A15 V3As | GGA-PBEsol (remark: without LO-TO splitting) | ω_max(Γ): 303 cm-1
Y2AlSi2 (#71), -1% biaxial strain in the (001) plane | PET-OMAD-S (machine-learned potential) (remark: without LO-TO splitting) | ω_max(Γ): 399 cm-1
Zn3AsCl2I (Pm), on the lattice of Zn3PCl2I | r2SCAN meta-GGA (remark: without LO-TO splitting) | ω_max(Γ): 303 cm-1
HfZrMoPd (#99) | GGA-PBEsol (remark: without LO-TO splitting) | ω_max(Γ): 219 cm-1
SrAgSi3 (I4mm), -1.2% biaxial strain in the (110) plane | PET-MAD-S 1.6 (machine-learned potential) (remark: without LO-TO splitting) | ω_max(Γ): 355 cm-1
Ba2Zn3 (P-3m1) | PET-OMat-S (machine-learned potential) (remark: without LO-TO splitting) | ω_max(Γ): 183 cm-1
Pb4SSe2Te (#99) | PET-MAD-S 1.6 (machine-learned potential) (remark: without LO-TO splitting) | ω_max(Γ): 192 cm-1
Cu2MgSnS2Se2 (C2) | r2SCAN meta-GGA (remark: without LO-TO splitting) | ω_max(Γ): 349 cm-1
ScCo2Zr (#225) | HSE06 hybrid DFT (remark: without LO-TO splitting) | ω_max(Γ): 252 cm-1
Sn4S7Se (#160), at 6 GPa | GGA-PBEsol (remark: without LO-TO splitting) | ω_max(Γ): 335 cm-1
TiAuZnGa (#47) | r2SCAN meta-GGA (remark: without LO-TO splitting) | ω_max(Γ): 267 cm-1
Cu3Sn (P63/mmc), +3% biaxial strain in the (11-20) plane | HSE06 hybrid DFT (remark: without LO-TO splitting) | ω_max(Γ): 195 cm-1
Zr2AgAuZn2 (#187), at 5 GPa | PET-MAD-S 1.6 (machine-learned potential) (remark: without LO-TO splitting) | ω_max(Γ): 237 cm-1
YIn2GaN4 (Pmm2) | HSE06 hybrid DFT (remark: without LO-TO splitting) | ω_max(Γ): 653 cm-1
NbNi (P4/mmm) | AM05 (remark: without LO-TO splitting) | ω_max(Γ): 242 cm-1
LaNiCuGa (#160), +3% uniaxial strain along [1-100], other dimensions held | MACE-MPA-0 (machine-learned potential) (remark: without LO-TO splitting) | ω_max(Γ): 192 cm-1
Hf3Sn (#194) | GGA-PBEsol (remark: without LO-TO splitting) | ω_max(Γ): 162 cm-1
Ti5CuAl4 (P4/mmm) | EAM (force field) (remark: without LO-TO splitting) | ω_max(Γ): 288 cm-1
LiTlCd2F4Cl2 (#107), at 1 GPa | HSE06 hybrid DFT (remark: without LO-TO splitting) | ω_max(Γ): 453 cm-1
CaPb2TeO6 (#12) | GGA-PBEsol (remark: without LO-TO splitting) | ω_max(Γ): 704 cm-1
Cu2HgO4 (#141) | r2SCAN meta-GGA (remark: without LO-TO splitting) | ω_max(Γ): 650 cm-1
ScFeGa5 (P4/mmm) | r2SCAN meta-GGA (remark: without LO-TO splitting) | ω_max(Γ): 296 cm-1
Ni2SiO4 (Fd-3m), -0.8% biaxial strain in the (110) plane | SevenNet-0 (machine-learned potential) (remark: without LO-TO splitting) | ω_max(Γ): 788 cm-1 [experimental value: unstrained Ni2SiO4 (Fd-3m): highest zone-centre phonon 848 cm⁻¹ (Raman)]
NbNiCuIn (#216), on the lattice of HfNiCuIn | GGA-PBEsol (remark: without LO-TO splitting) | ω_max(Γ): 172 cm-1
TaNO (C2/m), +1.2% biaxial strain in the (100) plane | r2SCAN meta-GGA (remark: without LO-TO splitting) | ω_max(Γ): 962 cm-1 [experimental value: unstrained TaNO (P21/c): highest zone-centre phonon 835 cm⁻¹ (powder, Raman at ambient conditions)]
delafossite ScCuO2 (R-3m), -2.4% uniaxial strain along [1-100] | r2SCAN meta-GGA (remark: without LO-TO splitting) | ω_max(Γ): 704 cm-1
Pb2Zn3Se3Te2 (#160) | MACE-MPA-0+D3(BJ) (machine-learned potential) (remark: without LO-TO splitting) | ω_max(Γ): 194 cm-1
MgHg4STe4 (#119), -0.75% biaxial strain in the (001) plane | GGA-PBEsol (remark: without LO-TO splitting) | ω_max(Γ): 271 cm-1
PtRh2 (#63) | GGA-PBEsol (remark: without LO-TO splitting) | ω_max(Γ): 228 cm-1
SrHSCl (#186) | HSE06 hybrid DFT (remark: without LO-TO splitting) | ω_max(Γ): 2738 cm-1
K2Al2Se3Te (#5) | GGA-PBEsol (remark: without LO-TO splitting) | ω_max(Γ): 372 cm-1
Ba2AuSi (#160) | PET-OMAD-S (machine-learned potential) (remark: without LO-TO splitting) | ω_max(Γ): 249 cm-1